Mn6TeO12 (R-3), (0001) surface by DFT (r2SCAN) => γ_surf 0.85 J/m^2
orthorhombic TiVSi4 (F222) by DFT (r2SCAN) => calculated density 4.43 g/cm3, signed distance to the hull of all other phases (positive above) 28 meV per atom, cohesive energy of the solid 5.15 eV/atom, density of states at the Fermi energy 0.31 per eV per atom
cubic MgNi2Bi (Fm-3m) by r2SCAN+rVV10 => E_f 0.04 eV/atom
monoclinic PdInF5 (P21/c) by DFT (r2SCAN) => mean atomic volume 14.0 Å3/atom
triclinic GaSiO2(BO3) (P1) by DFT (r2SCAN) => calculated density 3.69 g/cm3, signed distance to the hull of all other phases (positive above) 74 meV per atom, cohesive energy of the solid 6.01 eV/atom
rhombohedral BiFeO3 by r2SCAN+U+rVV10 => bulk modulus B 124 GPa [experimental value: bulk modulus = 100 GPa (powder, synchrotron XRD in a diamond anvil cell at room temperature)]
triclinic FeV2O5 (P-1) by r2SCAN+U => E_f -2.21 eV/atom
monoclinic VSb3S6 (C2/m) by r2SCAN+rVV10 => calculated density 4.41 g/cm3, signed distance to the hull of all other phases (positive above) 16 meV per atom, cohesive energy of the solid 3.72 eV/atom
rhombohedral NiSc2SbO6 (R-3) by r2SCAN+U+rVV10 => computed Eg 2.12 eV
rhombohedral RhO(OH) (R3m) by r2SCAN+rVV10 => E_f -1.00 eV/atom
Ga2SnVO4 (C2/m) by r2SCAN+U+rVV10 => mean atomic volume 14.5 Å3/atom
tetragonal Na2NiO2 (I4/mmm) by r2SCAN+U => mean atomic volume 13.9 Å3/atom [experimental value: Na2NiO2 (Cmc21): volume = 11.84 Å³/atom (diffraction)]